Calculations on N substituting for O in Pd2OCl2 (I41/amd) (25% N) with r2SCAN meta-GGA yield an a-axis length of 6.406 Å, a cell parameter along the c axis of 9.711 Å, a ⟨d⟩ from the doped site to its 4 NNs of 1.927 Å and a change in cell volume per atom of -0.495 %. With DFT (PBEsol), we obtain for NiMn$_3$ (I4/mmm, #139) (remark: doubtful) an a-axis length of 3.498 Å and a cell parameter along the c axis of 6.884 Å. Calculations on Cu6ZnO8 (Fm-3m) with r2SCAN meta-GGA yield an a-axis length of 9.002 Å. Calculations on tin substituting for bismuth (Sn$_{\mathrm{Bi}}$) in Ga$_4$As$_3$Bi (P$\bar{4}$3m, #215) (1 in 4) with r2SCAN meta-GGA yield an a-axis length of 5.826 Å, a ⟨d⟩ from the doped site to its 4 NNs of 2.554 Å and a change in cell volume per atom of -0.716 %. With HSE06 hybrid DFT, we obtain for LaOH (F$\bar{4}$3m, #216) an a-axis length of 5.657 Å, a D$_{calc}$ of 5.722 g/cm3, a mean nearest-neighbor separation of 2.449 Å and a closest atom–atom distance of 2.449 Å. With r2SCAN+rVV10, we obtain for antimony substituting for selenium (Sb$_{\mathrm{Se}}$) (site 2 of 2) in Mo$_2$SSe$_2$Te (R3m, #160) (1 in 8) an a-axis length of 3.327 Å, a cell parameter along the c axis of 39.92 Å, a ⟨d⟩ from the doped site to its 3 NNs of 2.751 Å and a change in cell volume per atom of 1.221 %. With r2SCAN meta-GGA, we obtain for V11Co (Immm) an a-axis length of 4.243 Å, a lattice parameter b of 5.921 Å, a cell parameter along the c axis of 12.31 Å, a D$_{calc}$ of 6.652 g/cm3, a mean nearest-neighbor separation of 2.516 Å and a closest atom–atom distance of 2.513 Å. With r2SCAN meta-GGA, we obtain for bismuth substituting for vanadium (Bi$_{\mathrm{V}}$) in alpha-copper(II) orthovanadate (1 in 4) (remark: doubtful) an a-axis length of 5.201 Å, a lattice parameter b of 5.528 Å, a cell parameter along the c axis of 6.486 Å, a ⟨d⟩ from the doped site to its 4 NNs of 2.034 Å and a change in cell volume per atom of 3.532 %. With r2SCAN meta-GGA, we obtain for nitrogen substituting for oxygen (N$_{\mathrm{O}}$) in Fr$_3$OI (P6$_3$/mmc, #194) (1 in 6) an a-axis length of 8.331 Å, a cell parameter along the c axis of 7.315 Å, a ⟨d⟩ from the doped site to its 6 NNs of 2.989 Å and a change in cell volume per atom of 0.692 %. With r2SCAN meta-GGA, we obtain for Sn$_2$Ca$_6$O (Fm$\bar{3}$m, #225) an a-axis length of 9.831 Å, a D$_{calc}$ of 3.453 g/cm3, a mean nearest-neighbor separation of 2.639 Å and a closest atom–atom distance of 2.400 Å. With r2SCAN meta-GGA, we obtain for lead substituting for bismuth (Pb$_{\mathrm{Bi}}$) in BiIrS (P2$_1$3, #198) (1 in 16) an a-axis length of 6.183 Å, a ⟨d⟩ from the doped site to its 4 NNs of 2.707 Å and a change in cell volume per atom of -0.105 %. With DFT (PBEsol), we obtain for gallium substituting for aluminum (Ga$_{\mathrm{Al}}$) in Al$_2$NiCoIr$_2$Hf$_2$ (P$\bar{4}$m2, #115) (25% Ga) an a-axis length of 4.362 Å, a cell parameter along the c axis of 6.143 Å, a ⟨d⟩ from the doped site to its 8 NNs of 2.691 Å and a change in cell volume per atom of -0.035 %. Calculations on MoRh$_2$O$_6$ (P4$_2$/mnm, #136) with r2SCAN meta-GGA yield an a-axis length of 4.609 Å, a cell parameter along the c axis of 9.075 Å, a D$_{calc}$ of 6.852 g/cm3, a mean nearest-neighbor separation of 1.941 Å and a closest atom–atom distance of 1.913 Å. As measured, it has a = 4.606, c = 9.063 Å (diffraction). Calculations on AlGaN$_2$ (P4/nmm, #129) with r2SCAN meta-GGA yield an a-axis length of 2.919 Å and a cell parameter along the c axis of 8.284 Å. With DFT (PBEsol), we obtain for Ni$_2$PO$_5$ (Fddd, #70) an a-axis length of 7.461 Å, a lattice parameter b of 7.484 Å and a cell parameter along the c axis of 11.70 Å. Calculations on Sr$_4$NaB$_3$N$_6$ (Im$\bar{3}$m, #229) with r2SCAN meta-GGA yield an a-axis length of 7.536 Å, a D$_{calc}$ of 3.802 g/cm3, a mean nearest-neighbor separation of 1.812 Å and a mean separation ⟨d⟩ between strontium and its 6 closest neighbors of 2.719 Å. When Sr4NaB3N6 (Im-3m) is measured, a = 7.568 Å (X-ray diffraction) and the density is 3.754 g/cm³ (cubic, calculated from X-ray cell).